Computed values

hybrid DFT (HSE06) predicts that monoclinic HfO2 (P2_1/c) has a calculated widest band gap in the vicinity of the Fermi level of 5.686 eV and a calculated gap between the highest occupied and lowest unoccupied levels of 5.686 eV. Experiment gives it a band gap of 5.8 eV (monoclinic).

hybrid DFT (HSE06) predicts that AgCNS (Pnnm) has a calculated widest band gap in the vicinity of the Fermi level of 3.419 eV and a calculated gap between the highest occupied and lowest unoccupied levels of 3.419 eV. Measurements on AgCNS (C2/c) find a band gap of 3.4 eV (powder, nanostructure, diffuse reflectance).

hybrid DFT (HSE06) gives a neutral missing As atom (v_As) (site 1 of 4) in As4BGa3 (P1) (32-atom cell) a calculated widest band gap in the vicinity of the Fermi level of 0.755 eV and a calculated gap between the highest occupied and lowest unoccupied levels of 0.000 eV.

DFT (r2SCAN) gives Ca incorporated on the Zn sublattice (Ca_Zn) in B1 OZn (6.25% Ca) a calculated widest band gap in the vicinity of the Fermi level of 1.644 eV and a calculated gap between the highest occupied and lowest unoccupied levels of 1.644 eV. In experiments on undoped OZn (P63mc), the band gap is 3.44 eV (0 K, direct).

GW (G₀W₀@r2SCAN) gives 2H beta-GaSe a calculated widest band gap in the vicinity of the Fermi level of 2.048 eV and a calculated gap between the highest occupied and lowest unoccupied levels of 2.048 eV. Experiment gives it a band gap of 2.0 eV.

DFT (LDA) predicts that vanadium incorporated on the W sublattice in wurtzite-derived N4WZn3 (1 in 4) has a calculated widest band gap in the vicinity of the Fermi level of 2.381 eV and a calculated gap between the highest occupied and lowest unoccupied levels of 0.000 eV. In experiments on undoped N4WZn3 (Pmn21), the band gap is 4.0 eV (powder, diffuse reflectance).

DFT (r2SCAN) gives a neutral missing O atom (v_O) (site 5 of 6) in B3Ca4LuO10 (Cm) (36-atom cell) a calculated widest band gap in the vicinity of the Fermi level of 2.869 eV and a calculated gap between the highest occupied and lowest unoccupied levels of 2.869 eV.

hybrid DFT (HSE06) gives N incorporated on the O sublattice (N_O) (site 1 of 3) in CsNbO8P2 (C2/m) (1 in 24) (remark: doubtful) a calculated widest band gap in the vicinity of the Fermi level of 2.084 eV.

DFT-PBEsol gives Cd incorporated on the Cu sublattice (Cd_Cu) in 2H-CuO2Y (P6_3/mmc) (1 in 8) a calculated widest band gap in the vicinity of the Fermi level of 1.522 eV and a calculated gap between the highest occupied and lowest unoccupied levels of 0.000 eV. In experiments on undoped CuO2Y (phase not stated), the optical gap is 3.5 eV.

hybrid DFT (HSE06) gives ErKS2 (R-3m) (remark: doubtful: the k-points may have missed a band edge, or a crossing of bands) a calculated widest band gap in the vicinity of the Fermi level of 4.016 eV and a calculated gap between the highest occupied and lowest unoccupied levels of 4.016 eV.

HSE12s predicts that a neutral Te-on-Cd antisite (next to 1 S and 3 Te) in Cd2Zn2STe3 (Pm) (32-atom cell) has a calculated widest band gap in the vicinity of the Fermi level of 0.832 eV.

DFT (LDA) gives Li incorporated on the S sublattice (Li_S) (site 1 of 3) in S3Zr (P2_1/m) (1 in 24) a calculated widest band gap in the vicinity of the Fermi level of 0.721 eV and a calculated gap between the highest occupied and lowest unoccupied levels of 0.000 eV. In the lab, undoped S3Zr (ZrSe3 type, P21/m) shows an optical gap of 2.08 eV (single crystal, indirect exciton gap, E perpendicular to b, optical absorption).